DFT results

SevenNet-l3i5+D3(BJ) (machine-learned potential) run on AuAsP2Se7 (C2, monoclinic) (remark: without LO-TO splitting) finished: highest Γ-point phonon frequency = 429 1/cm
DFT-PBE run on HfGeO4 (R-3m, rhombohedral), with the lattice vectors of HfZrO4 finished: hole eff. mass (directional harmonic avg.) = 1.026 mₑ
DFT-PBEsol run on tetragonal CuBa2Tl2O6, -1.5% strain along [001], no Poisson relaxation finished: mean nearest-neighbour distance = 2.112 Å, shortest bond length from Cu to its first coordination sphere = 1.915 Å, longest Cu bond length in the first coordination shell = 1.915 Å
PET-OMAD-S (machine-learned potential) run on Mo2W5C7 (Cm, monoclinic), ε_[001] = +3.6%, uniaxial finished: strain energy = 22.95 meV per atom, uniaxial stress (+ tensile, − compressive) = 19.55 GPa
DFT-PBE run on TlCu2Te2 (I4/mmm, tetragonal), (001) in-plane biaxial strain of -0.5% finished: cell volume per atom = 25.4 Å3/atom
SevenNet-0 (machine-learned potential) run on Cd6S4SeTe (P3m1, trigonal) (remark: without LO-TO splitting) finished: highest Γ-point phonon frequency = 265 1/cm
DFT-PBE run on ordered Hf0.75Ti0.25S0.25Se1.75, 2D sheet finished: VBM depth below vacuum = 5.56 eV
DFT-PBEsol run on SnBaO2S (P4/mmm, tetragonal), under 6 GPa pressure (remark: doubtful) finished: DOS near EF (about ±0.2 eV) = 0.069 states/eV per atom
DFT-PBE run on Ge5Si (Imm2, orthorhombic), ε_[100] = -3%, uniaxial (remark: doubtful: so small a gap may close between the k-points) finished: calculated Eg = 0.02 eV
PET-MAD-S 1.6+D3(BJ) (machine-learned potential) run on Ga5Al2P2As5 (R3m), +3% uniaxial strain along [1-100], other dimensions held finished: strain energy = 7.815 meV per atom, uniaxial stress (+ tensile, − compressive) = 3.793 GPa
DFT-PBEsol run on beta-Si3N4 finished: lowest zone-center optical phonon frequency (negative if imaginary) = 174.0 1/cm, ε∞ (isotropic average) = 4.317; vs lab value: electronic permittivity 4
PET-OMat-S (machine-learned potential) run on Cu8HfSc3 (R3m, rhombohedral) finished: formation energy per atom = -0.17 eV per atom
DFT-PBE run on ordered Si0.5Ge0.5 (P3m1, trigonal), ε_[1-100] = -1%, uniaxial finished: strain energy = 1.000 meV per atom, uniaxial stress (+ tensile, − compressive) = -1.434 GPa
DFT-PBEsol run on AgCuAl2 (Cm) finished: DOS near EF (about ±0.2 eV) = 0.327 states/eV per atom, average vF = 9.869 10⁵ m/s
DFT-r2SCAN run on ordered PtNiSi0.5Ge1.5 (Pm, monoclinic) finished: a-axis lattice constant = 5.455 Å, b-axis lattice constant = 3.559 Å, unit cell dimension c = 5.999 Å, mass density = 10.74 g/cm³, mean nearest-neighbour distance = 2.368 Å, ∠(a, c) of the conventional cell = 90.16 deg
DFT-PBE run on In4Sb3N (P-43m, cubic) finished: formation energy per atom = 0.12 eV per atom